First-principles data

According to DFT (PBE), cubic lithium aluminum germanide (Li2AlGe) (F-43m, No. 216) has a ρ_calc of 2.87 g/cm³, a formation energy with respect to competing phases of 153 meV/atom, a cohesive energy of 2.74 eV/atom and a DOS at EF of 0.60 per eV per atom.
Measurements on Gd2O2S (P-3m1) find a formation enthalpy of -1744 kJ/mol (powder, average of compiled experimental values). At the DFT (r2SCAN) level, hexagonal Gd2O2S shows an E_form of -3.42 eV/atom.
According to DFT (r2SCAN), hexagonal intermetallic CaPtBe (P6_3/mmc, No. 194) (no spin) has a ρ_calc of 7.21 g/cm³, a cohesive energy of 4.60 eV/atom and a DOS at EF of 0.34 per eV per atom.
According to DFT (r2SCAN), tetragonal strontium tantalum niobium oxide (Sr2TaNbO6) (P4/mcc, No. 124) (remark: the magnetic order is undecided) has a max. atomic moment of 0.07 μB, a μ_0M_s of 0.01 T, a magnitude of the spin polarisation of the Fermi-level density of states of 1 % and a min(E_non-FM) − EFM of -2 meV per magnetic atom.
According to DFT (r2SCAN), rhombohedral intermetallic Fe3Co2 (R-3m, No. 166) has a ρ_calc of 8.27 g/cm³, a formation energy with respect to competing phases of 33 meV/atom, a cohesive energy of 4.85 eV/atom and a DOS at EF of 0.42 per eV per atom.
According to DFT (r2SCAN), triclinic sodium lutetium fluoride (NaLuF4) (P1, No. 1) (metal: Na) has a reductive stability limit versus sodium metal of 0.00 V, a first-step Na uptake capacity of 0 mAh/g, an anodic limit vs. Na of 6.15 V and a gravimetric capacity from sodium released in the initial oxidation step of 98 mAh/g.
At the DFT (PBE) level, Li13Ga5 (P-3m1) shows a magnetic moment of 0.00 Bohr magnetons per atom.
At the DFT (r2SCAN) level, La2MgRu3 (P63/mmc) (remark: the magnetic order is undecided) shows a magnetic moment of 0.00 Bohr magnetons per atom.